Calculated properties

## rhombohedral ZrV2CrC4 [#160]
PBEsol results
mean atomic volume: 9.5 A^3/atom

## Au2CdGeS3Se [Cm]
PET-OMat-S (machine-learned potential) results
mean atomic volume: 24.9 A^3/atom

## hexagonal Mn2Ge [#194], under biaxial strain of +2.25% in the (0001) plane
PBEsol results
mean atomic volume: 12.6 A^3/atom

## ZrCoSi [Pnma], +2.4% biaxial strain in the (010) plane
optPBE-vdW results
mean atomic volume: 15.4 A^3/atom

## tetragonal CaAuAg3 [#107]
SOGGA results
mean atomic volume: 20.5 A^3/atom

## Mg2Pb3S3Se2 [Imm2], +2% biaxial strain in the (001) plane
PET-OMAD-S (machine-learned potential) results
mean atomic volume: 24.3 A^3/atom

## tetragonal ZrRh6Al [#123], under biaxial strain of +1% in the (001) plane
r²SCAN results
mean atomic volume: 14.6 A^3/atom

## In2B2Al3As7 [R3m], -3% biaxial strain in the (0001) plane
LDA results
mean atomic volume: 20.2 A^3/atom

## Ag4NiPtSe4 [Cm]
SevenNet-l3i5 (machine-learned potential) results
mean atomic volume: 21.5 A^3/atom

## SnGe2Si3N8 [Pm]
MACE-MPA-0 (machine-learned potential) results
mean atomic volume: 12.2 A^3/atom

## trigonal MgHgCdS3 [#156]
PBEsol results
mean atomic volume: 24.3 A^3/atom

## monoclinic C2H6Zn [#14]
rVV10 results
mean atomic volume: 9.7 A^3/atom

## Ga2STe2 [R-3m]
rev-vdW-DF2 results
mean atomic volume: 24.6 A^3/atom

## TiNb2Mn3 [P4/mmm], +2.4% uniaxial strain along [001]
r²SCAN results
mean atomic volume: 14.1 A^3/atom

## rhombohedral Ga4AlN2P3 [#160], pressure: 10 GPa
PET-OMat-S (machine-learned potential) results
mean atomic volume: 15.4 A^3/atom

## hexagonal Ca5MgSe6 [#189]
SG4 results
mean atomic volume: 30.0 A^3/atom

## ZnSnSb2 [I-42d], +2.4% uniaxial strain along [110]
r²SCAN results
mean atomic volume: 31.9 A^3/atom

## rhombohedral La2OSeF2 [#166], pressure: 4 GPa
SevenNet-0 (machine-learned potential) results
mean atomic volume: 17.9 A^3/atom

## hexagonal GaNbCN [#187]
vdW-DF3-opt2 results
mean atomic volume: 10.7 A^3/atom

## tetradymite-type Sb2SeTe2, under biaxial strain of -2% in the (11-20) plane
PET-OMAD-S+D3(BJ) (machine-learned potential) results
mean atomic volume: 27.4 A^3/atom
experimental value: unstrained Sb2SeTe2 (R-3m): volume = 30.32 Å³/atom (302 K, diffraction)

## triclinic Li2ZnBr2I2 [#1]
r²SCAN results
mean atomic volume: 31.2 A^3/atom

## orthorhombic Ba8Cu3Au3Zn2 [#42], Fmm2 ordering, 100% unlike pairs
PET-OMat-S (machine-learned potential) results
mean atomic volume: 34.5 A^3/atom

## tetragonal IrCo5Ni [#107]
MACE-MPA-0 (machine-learned potential) results
mean atomic volume: 11.6 A^3/atom

## orthorhombic TiAlRu [#51]
r²SCAN results
mean atomic volume: 15.0 A^3/atom